Calculated properties

According to SevenNet-l3i5 (machine-learned potential), VTiCN (space group I4₁md) has a volume of 9.4 Å³ per atom.
According to HSE06 hybrid DFT, Cu₂ZnSiS₂Se₂ (space group Fmm2) (under 6 GPa pressure) has a volume of 18.5 Å³ per atom.
At the r2SCAN meta-GGA level, D03 Fe₃Ge shows a volume of 11.9 Å³ per atom. Experimentally, Fe3Ge (P63/mmc) has a volume of 12.21 Å³/atom (diffraction).
According to DFT (PBEsol), NaBaSrO₆I (space group F4̄3m) has a volume of 13.8 Å³ per atom.
According to DFT (PBEsol), AlGaS5 (space group I-4) has a volume of 20.1 Å³ per atom.
According to DFT-LDA, ZrTaSe₂Te₂ (space group P3m1) has a volume of 23.8 Å³ per atom.
According to r2SCAN meta-GGA, AlB₂N₂P (space group I4̄m2) has a volume of 9.4 Å³ per atom.
At the DFT (PBEsol) level, RuW₃O₈ (space group Immm) shows a volume of 10.9 Å³ per atom.
At the r²SCAN+D3(BJ) level, HfSe₅ (space group Cmcm) shows a volume of 26.0 Å³ per atom.
At the DFT (PBEsol) level, Fe₂Pd₄CuPt (space group Cmmm) (under 4 GPa pressure) shows a volume of 13.4 Å³ per atom.
At the GFN1-xTB (tight binding) level, Al₃PAs₂ (space group I4̄m2) (biaxially strained by +1% in the (001) plane) shows a volume of 21.7 Å³ per atom.
According to r2SCAN meta-GGA, Sc2HfN2 (space group Immm) has a volume of 13.9 Å³ per atom.